Calculated properties

1. hexagonal HfSSe (space group P6_3mc, No. 186): HSE06 computed minimum direct band gap 2.404 eV, hole effective mass mh* harmonically averaged over directions 0.324 m₀
2. monoclinic Cl3N3W2 (space group Pm, No. 6): r2SCAN+rVV10 computed minimum direct band gap 1.331 eV
3. scheelite O4SrW, sheared by +3% between the [001] and [100] axes: GW (G0W0 from HSE06) computed minimum direct band gap 7.122 eV
4. tetragonal BePb3S4 (space group I-42m, No. 121): LDA (VWN) computed minimum direct band gap 0.207 eV
5. alpha-alane (AlH3), at 5 GPa: HSE06@PBE computed minimum direct band gap 4.341 eV; vs experiment: AlH3 (R-3c) at ambient pressure: optical gap = 3.72 eV (powder, UV-vis diffuse reflectance absorption edge)
6. rhombohedral Al4B2InN7 (space group R3m, No. 160): rSCAN computed minimum direct band gap 1.409 eV
7. orthorhombic BaCu2S4Ti (space group I222, No. 23), at 3 GPa: N12 computed minimum direct band gap 0.528 eV
8. rhombohedral O3PbZr (space group R-3, No. 148), +0.5% [0001] uniaxial strain: MS1 computed minimum direct band gap 3.833 eV
9. tetragonal AuNaO4Sr2 (space group P4/mmm, No. 123): HSE06 computed minimum direct band gap 3.170 eV
10. cubic Ge2In2O7 (space group Fd-3m, No. 227), +1.5% (111) biaxial strain: HSE06 computed minimum direct band gap 3.070 eV, strain-induced change in total energy 4.048 meV/atom, ⟨σ∥⟩ (tension positive) 4.322 GPa; vs experiment: unstrained Ge2In2O7 (C2/m): band gap = 4.43 eV
11. rhombohedral BiI6InNa2 (space group R3, No. 146), -0.5% (0001) biaxial strain: HSE06 computed minimum direct band gap 2.247 eV, hole effective mass mh* harmonically averaged over directions 0.440 m₀, strain-induced change in total energy 0.148 meV/atom, ⟨σ∥⟩ (tension positive) -0.083 GPa
12. trigonal MoO6SrTe (space group P312, No. 149), with the lattice vectors of SrMnTeO6: MS-PBEl computed minimum direct band gap 1.129 eV